Simulation summary

compound & space group & system & method & remark & mean atomic volume [Å³ per atom] & observed \\
\hline
In3Ga3AsN5 & Pm & - & PET-MAD-S 1.6 (machine-learned potential) & - & 15.6 & - \\
orthorhombic CSe₂ & Cmce & - & optB88-vdW & doubtful: it relaxed to a cell whose proportions differ from the given one's by over 8% & 28.5 & - \\
tetragonal AuAl₃In₂Se₈ & P-4 & - & PET-OMat-S (machine-learned potential) & - & 27.2 & - \\
trigonal Ge₃SeTe₂ & P3m1 & - & BLYP & doubtful: it relaxed to a cell whose proportions differ from the given one's by over 8% & 32.0 & - \\
trigonal VTaCTe₂ & P3m1 & - & HSE06+D3(BJ) & - & 16.9 & - \\
monoclinic La₂CuP₂O & C2/m & - & PBEsol & - & 19.4 & - \\
monoclinic Zn₄Sn₃SiP₈ & C2 & +1.2% equibiaxial strain in (001) & PET-MAD-S 1.6 (machine-learned potential) & - & 22.1 & - \\
MnPt6Ni & P4/mmm & - & LDA & - & 13.9 & - \\
tetragonal KLiSn₄Br₁₀ & I422 & - & PBEsol & - & 28.9 & - \\
C6H6O7 & P212121 & - & r2SCAN+D3(BJ) & - & 9.2 & volume = 9.64 Å³/atom (292 K, diffraction) \\
orthorhombic AuC₄P₃ & Ima2 & - & r2SCAN+D3(BJ) & - & 18.9 & - \\
Lu2Hf2O7 & C2/m & - & r²SCAN & - & 15.6 & - \\
rhombohedral AlBSb₂ & R3m & - & MACE-MPA-0 (machine-learned potential) & - & 23.8 & - \\
monoclinic Rh₂Co & C2/m & - & BEEF-vdW & - & 13.4 & - \\
cubic Pt₃O₄ & Pm-3n & uniaxially strained by -1.5% along [001] & SG4 & - & 12.3 & - \\
monoclinic TaTi₂Se₆ & C2/m & -1.2% equibiaxial strain in (001) & r2SCAN+D3(BJ) & - & 22.2 & - \\
D023 MnPd₃ & I4/mmm & -4.5% equibiaxial strain in (001) & r²SCAN & - & 14.5 & unstrained MnPd3 (I4/mmm): volume = 14.83 Å³/atom (diffraction) \\
monoclinic HfTaW₂C₄ & C2/m & +1.6% equibiaxial strain in (001) & PBEsol & - & 11.1 & - \\
Na2FeH4 & I4/mmm & - & PET-OMat-S (machine-learned potential) & - & 9.5 & - \\
cubic ZrFe₂Sn & Fm-3m & - & PET-OMat-S (machine-learned potential) & - & 15.2 & - \\
orthorhombic TaNb₂P₃ & Immm & at 3 GPa & SevenNet-l3i5 (machine-learned potential) & - & 16.0 & - \\
tetragonal ScZrBi & I4/mmm & -4.5% equibiaxial strain in (110) & r²SCAN & - & 22.9 & - \\
tetragonal Hf₄MnPd₃ & P4/mmm & - & HISS & - & 17.6 & - \\
tetragonal Sr₆AlGaO₂ & I4/mmm & - & r²SCAN & - & 27.2 & - \\